Rb6H4IBr in C2/m, on the lattice of Cs6H4IBr / DD-r²SCANH / calculated minimum direct band gap: 5.836 eV
Sr2LaYAg2Se6 in Cm / HSE06 / calculated minimum direct band gap: 1.567 eV
Pb2SrO2I2 in C2/m, monoclinic, (001)-plane biaxial strain: +2% / rVV10 / calculated minimum direct band gap: 2.348 eV
ZrSSe in P21/m, monoclinic / evGW0@r²SCAN / calculated minimum direct band gap: 1.749 eV
AuScOSe in Cmme, orthorhombic / HSE03 / calculated minimum direct band gap: 0.663 eV
VCu3S2Te2 in Cmm2, orthorhombic / DSH / calculated minimum direct band gap: 1.734 eV
AuScGe in F-43m, cubic, -1.6% [111] uniaxial strain / r²SCANh / calculated minimum direct band gap: 1.306 eV
GeS in P3m1, trigonal / M06-SX / calculated minimum direct band gap: 2.731 eV [observed: GeS (Pnma): smallest direct gap 1.59 eV (single crystal, 295 K, photoreflectance)]
Sc2O3 in Pbcn, on the lattice of In2O3 / HSE06 / calculated minimum direct band gap: 5.317 eV [observed: unstrained Sc2O3 (Ia-3): band gap 6.0 eV (approximate)]
HfSi5C6 in R3, rhombohedral, (0001)-plane biaxial strain: -3% / HSE06 / calculated minimum direct band gap: 2.997 eV
Li2KAsBr6 in R-3, rhombohedral / GAM / calculated minimum direct band gap: 3.239 eV
W2SnS3Se3 in Cm, -0.8% biaxial strain in the (001) plane / r²SCAN50 / calculated minimum direct band gap: 2.794 eV
Al3GaB2P6 in P3m1, trigonal / mTASK / calculated minimum direct band gap: 1.566 eV
HfSi2GeO8 in Cmm2 / LC-ωPBE / calculated minimum direct band gap: 10.45 eV
GaPtZrLi in F-43m, cubic, biaxially strained by +4.5% in the (001) plane, cell otherwise fixed / DD-PBE0 / calculated minimum direct band gap: 1.728 eV
In4Ba3O9 in R-3, rhombohedral, lattice fixed to that of Ba3Sc4O9 / PBEsol / calculated minimum direct band gap: 2.111 eV
AgYSSe in Cmm2, orthorhombic, under uniaxial strain of +2.25% in the [010] direction, other dimensions fixed / r²SCANh / calculated minimum direct band gap: 1.895 eV
ZnTe in P6422, hexagonal, -1.6% [1-100] uniaxial strain / HSE06 / calculated minimum direct band gap: 1.459 eV [observed: unstrained ZnTe (cubic, F-43m): band gap 2.2 eV (298 K)]
MoMgSrRaO6 in F-43m, cubic / r²SCANh / calculated minimum direct band gap: 3.341 eV
YLiCl4 in C2/m, monoclinic, +1% [010] uniaxial strain / HSE06+D3 / calculated minimum direct band gap: 5.378 eV / ΔE vs. the undeformed cell: 0.213 meV/atom / uniaxial normal stress (compression negative): 0.474 GPa
kesterite SnZnCu2S4, -3% [001] uniaxial strain / HSE06 / calculated minimum direct band gap: 1.270 eV
SnCdCu2Te4 in I-42m, tetragonal, +2.25% [100] uniaxial strain / HSE06 / calculated minimum direct band gap: 0.677 eV / ΔE vs. the undeformed cell: 1.721 meV/atom / uniaxial normal stress (compression negative): 0.820 GPa
SrCaS6 in P-4 / HSE06 / calculated minimum direct band gap: 2.628 eV
NaO in C2/m, monoclinic / LDA / calculated minimum direct band gap: 2.064 eV